Calculated properties

[rigid-ion Morse (force field)] GeO₂ (germanium dioxide) in #141: atomic volume = 21 Å3/atom [observed: GeO2 (P42/mnm): volume = 9.22 Å³/atom (diffraction)]
[PET-MAD-S 1.6 (machine-learned potential)] marcasite-type osmium diphosphide, (010) face, 5.9 Å film: γ_surf = 2.1 J m⁻²
[r2SCAN+D3(BJ)] zinc-blende GaSb in F-43m, (110) surface, 8.8 Å film (remark: doubtful: it includes the strain energy of another functional's geometry): γ_surf = 0.7 J m⁻²
[PBE+D3(BJ)] ordered InP₀.₅As₀.₅ in #6, neutral In-on-P antisite defect (site 3 of 3), 24-atom cell, from the pure elements (remark: doubtful: it includes the strain energy of another functional's geometry): defect formation energy = 2.2 eV
[LDA] Y2ScAlN4 in R-3m, neutral Sc vacancy, 32-atom cell: mean outward displacement of first-shell atoms from the defect site = 0.146 Å, largest displacement of a host atom = 0.146 Å
[PBE] TaNbSe₃ in #11, (010) face, 3.4 Å film: D(E) averaged from about 0.2 eV below to about 0.2 eV above E_F = 0.776 states/eV per atom
[PBEsol] ordered Zr₀.₅Ti₀.₅N in #166, neutral vacant Zr site, 28-atom cell: mean outward displacement of first-shell atoms from the defect site = 0.037 Å, largest displacement of a host atom = 0.128 Å
[AM05] CuTaS₃ in #62, (001) face, 5.8 Å film (remark: doubtful: it includes the strain energy of another functional's geometry): γ_surf = 0.1 J m⁻²
[MACE-MPA-0 (machine-learned potential)] C16 Zr₂Ni, (101) face, 10.2 Å film: γ_surf = 1.7 J m⁻²
[PBEsol] B2 PdCu in Pm-3m, (110) surface, 18.8 Å film (remark: doubtful): D(E) averaged from about 0.2 eV below to about 0.2 eV above E_F = 0.720 states/eV per atom
[r²SCAN] ordered Hf₀.₅Ti₀.₅GeSi in #22, (110) face, 10.9 Å film: E_vac − E_F = 4.0 eV
[LDA] BiSeI (bismuth selenoiodide) in #62, Te replacing I, 1 in 8: total spin moment per cell = 1 μ_B, largest atomic spin magnetic moment = 0.665 μ_B
[r2SCAN+rVV10] NiO in Fm-3m, Al substituting for Ni, 25% Al (remark: not the ground state): D(E) averaged from about 0.4 eV below to about 0.4 eV above E_F = 0.307 states/eV per atom, spin polarization around the Fermi energy = -95.15 %
[LDA] YSc₂InN₄ in #160, neutral vacant Y site, 32-atom cell (remark: doubtful): total spin moment per cell = 0.411 μ_B, largest atomic spin magnetic moment = 0.187 μ_B
[PBE] Li₂PNO₆ in #155, Pt replacing Li, 7.14% Pt: lattice parameter a = 4.968 Å, length of lattice vector c = 15.73 Å, average bond length at the dopant site (6 nearest neighbors) = 2.382 Å, ΔV/V (per-atom volumes) = 1.717 %
[PBE] GaGeTe, neutral Ga vacancy in a sheet, 24-atom cell, from the pure elements: defect formation energy = 1.8 eV